Ti2PN (Pbcm); r2SCAN+rVV10; total magnetic moment per atom 0.00 μ_B/atom
ZrTi$_3$Mn$_6$Co$_2$ intermetallic (#156); DFT (r2SCAN); density ρ 6.41 g/cm³; decomposition energy (negative if stable) 47 meV atom⁻¹; energy of cohesion 4.23 eV per atom; Fermi-level density of states 0.56 per eV per atom
silver zinc iron fluoride (Ag$_3$ZnFe$_3$F$_{14}$) (#166); DFT (r2SCAN); modulus of rigidity (G) 33 GPa; E 85 GPa
CaAlO$_5$As (#15); derived from diffusion Monte Carlo on cohesion (with LDA's fixed nodes) and from the RPA on formation and cohesion (on r2SCAN's orbitals); cohesive-energy deficit in the random-phase approximation (RPA) 0.26 eV per atom
bismuth iridium vanadium telluride (Bi$_2$IrVTe$_6$) (#2); r2SCAN+rVV10; cell volume per atom 29.5 Å³/atom
magnesium tin sulfide (MgSn$_{18}$S$_{41}$) (#1); r2SCAN+rVV10; heat of formation -0.47 eV per atom
lithium ruthenium tantalum oxide (Li$_2$RuTaO$_6$) (#7), bands: r2scan; DFT (r2SCAN); energy width W of the d bands nearest the Fermi level 2.28 eV; largest hopping integral in the frontier d bands 0.332 eV; electronic dimensionality from the connectivity of the dominant hopping integrals 2; on-site energy spread within the frontier d manifold 0.23 eV
MgNiGeO4 (Imma); hybrid DFT (HSE06); theoretical min. direct gap 5.30 eV; density ρ 5.06 g/cm³; decomposition energy (negative if stable) 60 meV atom⁻¹
Cs13Fe17O32 (I-4); r2SCAN+U; density ρ 4.65 g/cm³
Ti2RuO5 (Pmn21); r2SCAN+U; cell volume per atom 10.7 Å³/atom
hafnium platinum silicide (Hf$_4$PtSi$_5$) (#12); DFT (r2SCAN); total magnetic moment per atom 0.00 μ_B/atom
aluminum zirconium nitride (Al$_2$ZrN$_3$) (#36); DFT (r2SCAN); cell volume per atom 11.7 Å³/atom
Mn2SnSiO6 (I41/acd); r2SCAN+U+rVV10; heat of formation -2.32 eV per atom
MoAgSbS (P63mc), (10-10) surface; r2SCAN+rVV10; WF 4.69 eV
RbBaNbO4 (P21/c); G0W0@r2SCAN; theoretical E$_g$,dir − E$_g$ (G0W0, no excitonic effects) 0.00 eV
potassium lithium iron chloride (K$_4$LiFe$_3$Cl$_{14}$) (#12); r2SCAN+U+rVV10; modulus of rigidity (G) 14 GPa; E 36 GPa
Mn$_2$BaOSe$_2$ (#123); DFT (r2SCAN); cell volume per atom 20.9 Å³/atom
Sr4CaSi2 (Pnma), no spin; DFT (r2SCAN); density ρ 2.51 g/cm³; energy of cohesion 2.89 eV per atom
CaPtOF2 (Pmm2); DFT (r2SCAN); cell volume per atom 13.4 Å³/atom
FeNi4GeTe2 (R3m); DFT (r2SCAN); heat of formation -0.19 eV per atom
Ge$_3$MoO$_6$ (#149); r2SCAN+U; density ρ 4.95 g/cm³; decomposition energy (negative if stable) 172 meV atom⁻¹
SrCO$_3$ (#63); DFT (r2SCAN); cell volume per atom 17.1 Å³/atom; vs measured: SrCO3 (Pnma): volume = 12.84 Å³/atom (diffraction)
Cu2Ge2MoTe5 (P312); r2SCAN+rVV10; heat of formation -0.06 eV per atom
magnesium titanium vanadium nitride (Mg$_4$Ti$_3$VN$_8$) (#166), double counting: fixed, bands: r2scan, kelvin: 600; r2SCAN+DMFT at 600 K with a fixed double counting, paramagnetic; theoretical paramagnetic-phase band gap from dynamical mean-field theory 0.0 eV; largest long-time local moment (z component, paramagnetic DMFT) 0.62 Bohr magnetons; maximum instantaneous local moment along a single axis (DMFT) 1.68 Bohr magnetons
zinc beryllium nitride (ZnBe$_2$N$_2$) (#166); DFT (r2SCAN); total magnetic moment per atom 0.00 μ_B/atom
barium chromium ruthenium hydride (BaCrRuH$_6$) (#9); DFT (r2SCAN); heat of formation -0.32 eV per atom
iron rhodium gallium nitride (Fe$_6$RhGaN$_2$) (#166); DFT (r2SCAN); cell volume per atom 11.2 Å³/atom
Mg$_3$TeO$_6$ (#148); DFT (r2SCAN); heat of formation -2.34 eV per atom
Ba$_2$OSe (#59); hybrid DFT (HSE06); theoretical min. direct gap 2.92 eV
ZnCdGe$_2$P$_4$ (#82), light: 520, lifetime: 1, gap: HSE06, bands: semilocal; AMSET (on r2SCAN's bands); electron mobility in the cell 866.2 cm²/(V s); hole drift mobility in the PV cell 299.4 cm²/(V s)
lanthanum iron nickel silicide (La$_2$FeNiSi$_2$) (#129); DFT (r2SCAN); theoretical E$_g$ 0.00 eV
B3 BeS; r2SCAN+rVV10; density ρ 2.38 g/cm³; decomposition energy (negative if stable) -1237 meV atom⁻¹; energy of cohesion 4.72 eV per atom; vs measured: density = 2.36 g/cm³ (ZnS type), cohesive energy = 824 kJ/mol (heats of formation)